Crystal	Symmetry	Case	Theory	Remark	Result	lab value
tavorite FeSO₄F	No. 15	-	PBE+U	-	maximum atom-resolved spin moment 4.380 μB	ordered moment = 4.32 μB (for Fe, 2 K, neutron powder diffraction)
monoclinic K₄NiCr₂O₆	No. 12	-	r2SCAN	-	maximum atom-resolved spin moment 2.770 μB	-
orthorhombic Sn₅ZrMn₄O₁₅	No. 35	-	PBE+U	-	maximum atom-resolved spin moment 3.930 μB	-
monoclinic Cs₂Mn₃O₄	No. 15	-	PBE+U	-	maximum atom-resolved spin moment 4.520 μB	-
cubic Rb₂LiMoF₆	No. 225	at the lattice parameters of Cs₂LiMoF₆	PBEsol	-	maximum atom-resolved spin moment 2.510 μB	-
TiVO4	Cm	+1% uniaxial strain along [010]	PBE	-	maximum atom-resolved spin moment 0.992 μB; ΔE vs. the undeformed cell 0.765 meV atom⁻¹; uniaxial tensile stress (negative in compression) 2.262 GPa	-
Sr3Fe2O5F2	I4/mmm	-	PBE+U	-	maximum atom-resolved spin moment 4.160 μB	-
orthorhombic Mn₂BiVO₆	No. 63	-	PBE+U	-	maximum atom-resolved spin moment 4.580 μB	-
tetragonal EuIn₂Si₂	No. 99	-	PBEsol	-	maximum atom-resolved spin moment 6.564 μB	-
rhombohedral CuCoMn₃O₆	No. 167	-	r2SCAN	-	maximum atom-resolved spin moment 4.400 μB	-
rutile MnF2	P42/mnm	-	r2SCAN	-	maximum atom-resolved spin moment 4.605 μB	ordered moment = 5 μB (rutile, for Mn)
YMn6NiO12	C2/m	-	r2SCAN	-	maximum atom-resolved spin moment 3.930 μB	-
orthorhombic ordered Ba₀.₅Sr₀.₅RuO₃	No. 44	+2% isotropic strain within the (001) plane	HSE06	-	maximum atom-resolved spin moment 1.123 μB	-
MnSb₂F₁₂	-	nanosheet, in-plane uniaxial ε = +0.75%, ⊥ shortest lattice translation	r²SCAN+rVV10	-	maximum atom-resolved spin moment 4.256 μB	-
orthorhombic LiFeNbO₄	No. 74	uniaxial strain ∥ [100]: +2.4%, transverse dimensions constant	LDA	-	maximum atom-resolved spin moment 3.358 μB; ΔE vs. the undeformed cell 2.687 meV atom⁻¹; uniaxial tensile stress (negative in compression) 3.537 GPa	-
perovskite KNiF₃	-	-	PBEsol	not the ground state	maximum atom-resolved spin moment 1.729 μB	ordered moment = 1.9 μB (perovskite, for Ni, neutron diffraction)
rutile VO₂	No. 136	at the lattice parameters of TiO₂	PBEsol+U	-	maximum atom-resolved spin moment 1.094 μB	-
cubic Bi₂RuAlO₆	No. 225	external pressure of 4 GPa	PBE	doubtful	maximum atom-resolved spin moment 0.309 μB	-
orthorhombic CrTaO₄	No. 65	under biaxial strain of -3% in the (001) plane, other dimensions fixed	PBEsol	-	maximum atom-resolved spin moment 2.626 μB	-
monoclinic CrF₂	No. 14	-	r²SCAN0	-	maximum atom-resolved spin moment 3.789 μB	ordered moment = 3.96 μB (for Cr, 4.2 K)
tetragonal LiFePO₄	No. 82	magnetic ordering: ferromagnetic	PBEsol	-	maximum atom-resolved spin moment 3.473 μB	LiFePO4 (olivine, Pnma): ordered moment = 3.8 μB (for Fe, neutron diffraction)
tetragonal BaMnSb₂	No. 139	external pressure of 0.5 GPa	LDA	-	maximum atom-resolved spin moment 3.938 μB	BaMnSb2 (I4/mmm): ordered moment = 3.95 μB (for Mn, at 4 K, by neutron diffraction, on a single crystal)
Nd2NiO4	I4/mmm	-	PBEsol+U	not the ground state	maximum atom-resolved spin moment 2.866 μB	Nd2NiO4 (P42/ncm): ordered moment = 3.2 μB (for Nd, at 1.5 K, by neutron diffraction, on a polycrystal)
trigonal NaMnS₂O₈	No. 150	-	r2SCAN	-	maximum atom-resolved spin moment 4.120 μB	-